## monoclinic indium gallium aluminum nitride (InGaAlN3) (Cm), -1.2% (010) biaxial strain
HSE06@PBE results
calculated energy gap: 2.43 eV

## Ta2Nb2CN3 (P-6m2)
DFT (r2SCAN) results
calculated energy gap: 0.00 eV

## potassium chloride (KCl)
PBE0 results
calculated energy gap: 7.26 eV
observed: band gap 8.4 eV (rocksalt)

## monoclinic lithium niobium oxide (LiNbO3) (P2_1/c)
DFT-PBEsol results
calculated energy gap: 3.39 eV
observed: LiNbO3 (R3c): optical gap 3.8 eV (single crystal, onset of fundamental absorption, approximate)

## monoclinic ordered Ge0.5Si2.5N4 (Pm), -1.6% (010) biaxial strain
HSE06@PBE results
calculated energy gap: 5.46 eV

## trigonal TiSiC2 (P3m1), -1% (0001) biaxial strain
PBE0 results
calculated energy gap: 2.33 eV

## Ru4GeSi3 (R3)
hybrid DFT (HSE06) results
calculated energy gap: 0.70 eV

## trigonal indium gallium phosphide (In2GaP3) (P3m1)
HSEsol results
calculated energy gap: 1.29 eV

## rhombohedral iron cobalt silicide (Fe3Co3Si2) (R3m), -3% (0001) biaxial strain
DFT (LDA) results
calculated energy gap: 0.00 eV

## monoclinic ordered PtPdGe0.5Si1.5 (Pm), [100]–[010] shear strain: +4.5%
DFT (r2SCAN) results
calculated energy gap: 0.00 eV

## Au3PS3 (R3c)
HSE06@PBE results
calculated energy gap: 2.45 eV

## trigonal ordered InTe0.5Se0.25S0.25 (P3m1), -2% (0001) biaxial strain
DFT (LDA) results
calculated energy gap: 0.18 eV

## gallium antimonide (GaSb), +1.5% (110) biaxial strain, out-of-plane dimension fixed
DFT-PBE results
calculated energy gap: 0.00 eV
observed: unstrained GaSb (zinc blende, F-43m): band gap 0.72 eV (300 K, optical absorption)

## orthorhombic tin hafnium oxide (SnHfO4) (Cmmm)
GW (G0W0@PBE) results
calculated energy gap: 3.68 eV

## rhombohedral scandium yttrium oxide (ScYO3) (R-3), using the ScInO3 cell parameters
hybrid DFT (HSE06) results
calculated energy gap: 6.30 eV
observed: ScYO3 (phase not stated): band gap 5.8 eV (film, co-sputtered on Ge)

## zinc-blende ZnS (F-43m), +1.5% (110) biaxial strain, out-of-plane dimension fixed
HSE06@PBE results
calculated energy gap: 3.18 eV
observed: unstrained ZnS (sphalerite, F-43m): band gap 3.6 eV (at Γ)

## cubic lead nickel molybdenum oxide (Pb2NiMoO6) (Fm-3m)
DFT-PBEsol results
calculated energy gap: 0.65 eV

## rhombohedral ordered Ge2.5Si0.5N4 (R-3m), +3% (0001) biaxial strain
DFT-PBEsol results
calculated energy gap: 1.60 eV

## trigonal scandium indium nitride (Sc2InN3) (P-3m1), uniaxial strain ∥ [0001]: -2%
r2SCAN+D3(BJ) results
calculated energy gap: 1.48 eV

## hexagonal palladium cobalt nickel germanide (Pd2CoNiGe2) (P-6m2), using the Pd2PtNiGe2 cell parameters
DFT-PBE results
calculated energy gap: 0.00 eV

## monoclinic AuSbMo2O8 (P2)
HSE06@PBE results
calculated energy gap: 1.82 eV

## orthorhombic tantalum tungsten molybdenum phosphide (TaW2MoP4) (Pmm2), uniaxial strain ∥ [100]: +2%
DFT (LDA) results
calculated energy gap: 0.00 eV

## zinc-blende CdTe (F-43m)
GW (G0W0@PBE) results
calculated energy gap: 1.45 eV
observed: band gap 1.44 eV (β, 300 K)

## orthorhombic ordered Ga0.5Al0.5Sb0.75As0.25 (Amm2)
HSE06@PBE results
calculated energy gap: 0.83 eV

## scheelite SrWO4, uniaxial strain ∥ [001]: +2.4%
HSE06@PBE results
calculated energy gap: 6.24 eV

## orthorhombic TiSi2O6 (C222)
mBJ results
calculated energy gap: 5.06 eV

## tetragonal barium calcium tungsten oxide (Ba2CaWO6) (I4/m), +2.4% (110) biaxial strain, out-of-plane dimension fixed
DFT-PBE results
calculated energy gap: 2.71 eV
observed: unstrained Ba2CaWO6 (I4/m): optical gap 3.6 eV (at room temperature, from the onset of optical absorption)

## monoclinic ordered In0.5Ga0.5AlO3 (Cm), +1.5% (010) biaxial strain
PBE0@PBE results
calculated energy gap: 5.04 eV

## monoclinic ordered Ge1.5Si1.5N4 (Pm), +2.4% (100) biaxial strain
PBE+D3 results
calculated energy gap: 2.59 eV

## 2H-CuInO2, +1.6% (11-20) biaxial strain, out-of-plane dimension fixed
DFT-PBE results
remark: doubtful: the gap is so narrow that the bands may be crossed or inverted
calculated energy gap: 0.07 eV

## VNbO4 (Cmmm)
SCAN results
calculated energy gap: 0.00 eV

## rhombohedral gold lithium chloride (AuLi5Cl6) (R3), +2.4% strain along [0001], no Poisson relaxation
PBE0@PBE results
calculated energy gap: 4.78 eV